compound, space group, case, theory, remark, result, experiment
hexagonal VNaSeS, P-6m2, -, DFT (LDA), -, density 4.604 g/cm^3; average nearest-neighbor distance 2.496 Å; a 3.297 Å; unit cell dimension c 14.17 Å; ⟨d⟩ from the V site to its 6 NNs 2.409 Å, -
tiemannite (mercuric selenide), -, -, PET-MAD-S 1.6 (machine-learned potential), -, atomic volume 29.8 A^3/atom, volume = 28.07 Å³/atom (diffraction)
trigonal CuPdCo, P3m1, -, MACE-MPA-0 (machine-learned potential), -, C44 58.06 GPa; polycrystalline Poisson's ratio ν (Hill average) 0.323; longitudinal wave velocity of the polycrystalline aggregate 5.054 km/s; transverse sound velocity vt of the polycrystalline aggregate 2.585 km/s; θD^el 365.9 K, -
GaAlO3, Cm, -1% biaxial strain in the (001) plane, PBE+D3(BJ), -, calculated energy band gap 3.31 eV, "GaAlO3 (alloy, R-3c): band gap = 6.45 eV (film, XPS energy-loss onset)"
cubic Au3As, Pm-3m, -, PET-OMAD-S (machine-learned potential), -, bulk modulus 129 GPa, -
trigonal Ga2YN3, P-3m1, -, DFT-HSE06, -, calculated energy band gap 2.26 eV, -
monoclinic NiPtIr2Si4, Pm, "+2.4% uniaxial deformation along [100], cell otherwise fixed", DFT-PBE, -, average nearest-neighbor distance 2.404 Å; shortest center-to-vertex distance in the Si coordination polyhedron 2.382 Å; longest Si–neighbour distance in the first coordination sphere 2.848 Å, -
cubic Ti4CN3, Pm-3m, under an applied pressure of 7.5 GPa, revPBE, -, density of states N(E) averaged over approximately EF ± 0.2 eV 0.378 states/eV per atom, -
cubic Na3InF6 (sodium hexafluoroindate), Fm-3m, under an applied pressure of 5 GPa, HSE06@PBE, -, calculated energy band gap 7.13 eV, -
rhombohedral ordered ZnSn0.5Ge0.5O3, R3, "biaxial ε∥ = -1.6%, (0001) plane", vdW-DF-cx, -, calculated energy band gap 1.50 eV, -
HfMoSi4, Cmme, -, DFT-PBE, doubtful, density of states N(E) averaged over approximately EF ± 0.4 eV 0.307 states/eV per atom, -
Hf2MoRu3Si3, Amm2, -, BLYP, -, atomic volume 15.9 A^3/atom, -
monoclinic TaSe2 (tantalum(IV) selenide), C2/m, -, DFT-r2SCAN, -, density of states N(E) averaged over approximately EF ± 0.4 eV 0.371 states/eV per atom, -
monoclinic Al5Ru3Mo3, Cm, "biaxial ε∥ = -2.4%, (001) plane", DFT-PBEsol, -, longest Ru–neighbour distance in the first coordination sphere 2.814 Å; lattice strain perpendicular to the (001) planes 2.564 %, -
orthorhombic ordered Ge0.5Si0.5O2, C2221, +2% axial strain in the [001] direction, PET-OMat-S (machine-learned potential), -, E(ε) − E(0) 0.751 meV/atom; tension-positive uniaxial stress 0.820 GPa, -
trigonal ordered Si0.5Ge0.25Sn0.25, P3m1, -3% axial strain in the [11-20] direction, DFT (LDA), -, calculated energy band gap 0.00 eV, -
NbTi3Si3Ge, Pm, +1% uniaxial strain along [100], DFT-PBEsol, -, atomic volume 14.9 A^3/atom, -
triclinic V2NiCdO6, P1, -, PBE+U, -, atomic volume 11.2 A^3/atom, -
wurtzite indium(III) nitride, P63mc, -, r²SCAN+D4, -, atomic volume 15.5 A^3/atom, volume = 15.39 Å³/atom (diffraction)
triclinic In3AlSc2N6, P1, "biaxial ε∥ = +1.5%, (010) plane", DFT-PBE, -, a 6.109 Å; cell length b 6.000 Å; unit cell dimension c 6.625 Å; density 5.106 g/cm^3; average nearest-neighbor distance 2.047 Å; shortest center-to-vertex distance in the In coordination polyhedron 2.151 Å, -
Sb2SeTe2, -, "sheet, +3% biaxial strain in its plane", DFT-PBEsol, -, "calculated direct gap Eg,dir 0.800 eV", -
WMoGeSi3, P4mm, -, SevenNet-l3i5 (machine-learned potential), -, atomic volume 14.1 A^3/atom, -
Y7GaN8, P-6m2, -, DFT-PBEsol, -, electron effective mass 0.47 m_0, -
Ge3HfO8, C2/m, -, DFT-r2SCAN, -, ⟨d⟩ from the Hf site to its 6 NNs 2.048 Å, -